Computed values

r2SCAN gives MgCd4Se2Te3 [Cm] an enthalpy of formation of -0.74 eV atom⁻¹.
r2SCAN predicts that monoclinic InWO4 [P21/c, monoclinic] has an enthalpy of formation of -2.01 eV atom⁻¹.
BLYP gives orthorhombic Ga2Os [Fddd, orthorhombic] (remark: doubtful: it includes the strain energy of another functional's geometry) an enthalpy of formation of 0.09 eV atom⁻¹.
r2SCAN gives hexagonal Ni3ZrGe2 [P63/mmc, hexagonal] an enthalpy of formation of -0.52 eV atom⁻¹.
r2SCAN gives monoclinic Bi4In2Ba3 [C2/m, monoclinic] an enthalpy of formation of -0.82 eV atom⁻¹.
r2SCAN predicts that hexagonal Pb6SeS5 [P-62m, hexagonal] has an enthalpy of formation of -0.61 eV atom⁻¹.
vdW-DF-cx predicts that tetragonal Al2La4O [I4/mmm, tetragonal] (remark: doubtful: it includes the strain energy of another functional's geometry) has an enthalpy of formation of -0.99 eV atom⁻¹.
MACE-MPA-0 (machine-learned potential) gives monoclinic AlAgCu2Ni [Pm, monoclinic] an enthalpy of formation of 0.08 eV atom⁻¹.
rev-vdW-DF2 predicts that orthorhombic GaAlPd2Mg6 [Pmm2, orthorhombic] (remark: doubtful: it includes the strain energy of another functional's geometry) has an enthalpy of formation of -0.32 eV atom⁻¹.
PET-MAD-S 1.6 (machine-learned potential) predicts that monoclinic Sn5PbSe6 [C2/m, monoclinic] has an enthalpy of formation of -0.46 eV atom⁻¹.
r2SCAN gives monoclinic Nb2Al2C3 [C2/m, monoclinic] an enthalpy of formation of -0.10 eV atom⁻¹.
r2SCAN predicts that calcite-type InBO3 [R-3c] has an enthalpy of formation of -2.31 eV atom⁻¹.
LDA predicts that triclinic Nb2Hf2SeS3Te4 [P1, triclinic] (remark: doubtful: it includes the strain energy of another functional's geometry) has an enthalpy of formation of -1.03 eV atom⁻¹.
PET-OMAD-S (machine-learned potential) predicts that orthorhombic Ta2HfC2 [Immm, orthorhombic] has an enthalpy of formation of -0.77 eV atom⁻¹.
r²SCAN+D3(BJ) gives tetragonal AuAgCs2F6 [I4/mmm, tetragonal] (remark: doubtful: it includes the strain energy of another functional's geometry) an enthalpy of formation of -1.96 eV atom⁻¹.
PET-MAD-S 1.6 (machine-learned potential) gives tetragonal Al2RhIr3W2 [I4mm, tetragonal] an enthalpy of formation of -0.63 eV atom⁻¹.
PBEsol gives hexagonal Yb5Si3 [P63/mcm, hexagonal] an enthalpy of formation of -0.53 eV atom⁻¹. As measured, it has a formation enthalpy of -386.4 kJ/mol (298 K, Knudsen effusion mass spectrometry and weight loss).
PET-OMAD-S (machine-learned potential) predicts that Ru5Pt4 [I4/mmm] has an enthalpy of formation of 0.02 eV atom⁻¹.
rMS-RPBEl gives RhCo2Ni [P4mm] (remark: doubtful: it includes the strain energy of another functional's geometry) an enthalpy of formation of 0.04 eV atom⁻¹.
MACE-MPA-0 (machine-learned potential) predicts that orthorhombic Al3FeSi2 [Pbcn, orthorhombic] has an enthalpy of formation of -0.23 eV atom⁻¹.
HSE06 predicts that monoclinic Ga2ZnBa8 [C2/m, monoclinic] (remark: doubtful: it includes the strain energy of another functional's geometry) has an enthalpy of formation of -0.13 eV atom⁻¹.
LDA gives monoclinic AlGa2As3 [Cc, monoclinic] (remark: doubtful: it includes the strain energy of another functional's geometry) an enthalpy of formation of -0.35 eV atom⁻¹.
r2SCAN gives monoclinic AuCsSe3 [C2/c, monoclinic] an enthalpy of formation of -0.58 eV atom⁻¹.
r2SCAN gives tetragonal Zn3CoTi4 [P4/mmm, tetragonal] an enthalpy of formation of -0.23 eV atom⁻¹.
RPA@r²SCAN predicts that cubic Ga3BN4 [P-43m, cubic] has an enthalpy of formation of -0.59 eV atom⁻¹.
r2SCAN predicts that dittmarite-type KH2NiPO5 has an enthalpy of formation of -1.83 eV atom⁻¹.
SCAN gives orthorhombic K2TlCsS2 [Pmn21, orthorhombic] an enthalpy of formation of -1.07 eV atom⁻¹.
LDA gives orthorhombic Cu6AsPS4Se4 [Amm2, orthorhombic] (remark: doubtful: it includes the strain energy of another functional's geometry) an enthalpy of formation of -0.22 eV atom⁻¹.
MS0 gives tetragonal V2TaGe2 [P4/mbm, tetragonal] (remark: doubtful: it includes the strain energy of another functional's geometry) an enthalpy of formation of -0.33 eV atom⁻¹.
PBEsol predicts that Al8P5As3 [Pm] has an enthalpy of formation of -0.52 eV atom⁻¹.
r²SCAN+SOC predicts that hexagonal Mg9Si5 [P63/m, hexagonal] (remark: doubtful: it includes the strain energy of another functional's geometry) has an enthalpy of formation of -0.13 eV atom⁻¹.
PBEsol predicts that Mg3MoN4 [C2/m] has an enthalpy of formation of -0.85 eV atom⁻¹.